Calculated properties

SrSeO4 (space group P21/c)
functional: r2SCAN
volume: 14.6 Å³/atom
measured: volume = 14.52 Å³/atom (diffraction)

MoNaRb2F6 (space group Fm-3m)
functional: r²SCAN+U
volume: 16.0 Å³/atom
measured: volume = 16.08 Å³/atom (diffraction)

La6Ge3S14 (space group P3)
functional: r2SCAN
volume: 24.0 Å³/atom

Nb3P (space group I-4)
functional: r2SCAN
volume: 16.5 Å³/atom

MgBi4Te7 (space group P-3m1)
functional: r²SCAN+rVV10
volume: 33.6 Å³/atom

lanthanum monoiodide (space group P63/mmc)
functional: r²SCAN+rVV10
volume: 32.8 Å³/atom
measured: volume = 32.46 Å³/atom (diffraction)

Y5Ge4 (space group Cmce)
functional: r2SCAN
volume: 24.4 Å³/atom
measured: Y5Ge4 (Pnma): volume = 24.04 Å³/atom (298 K, diffraction)

Ba5Si8O21 (space group C2/c)
functional: r2SCAN
volume: 15.7 Å³/atom
measured: volume = 15.52 Å³/atom (diffraction)

Ag2GeS3 (space group Cc)
functional: r2SCAN
volume: 22.2 Å³/atom
measured: Ag2GeS3 (Cmc21): volume = 22.06 Å³/atom (diffraction)

Ta6Ca4O19 (space group I23)
functional: r2SCAN
volume: 13.7 Å³/atom

NiSi2 (space group Fm-3m)
functional: r2SCAN
volume: 13.0 Å³/atom
measured: volume = 13.17 Å³/atom (diffraction)

SnCr4Se8 (space group F-43m)
functional: r2SCAN
volume: 23.4 Å³/atom

MnGe2Se4 (space group R-3m)
functional: r²SCAN+rVV10
volume: 21.8 Å³/atom

boron trisulfide (space group P21/c)
functional: r²SCAN+rVV10
volume: 19.7 Å³/atom
measured: volume = 20.04 Å³/atom (diffraction)

PdAgO2 (space group P2/m)
functional: r2SCAN
volume: 13.2 Å³/atom

Ga2CuAgTe2Se2 (space group C2)
functional: r²SCAN+rVV10
volume: 25.6 Å³/atom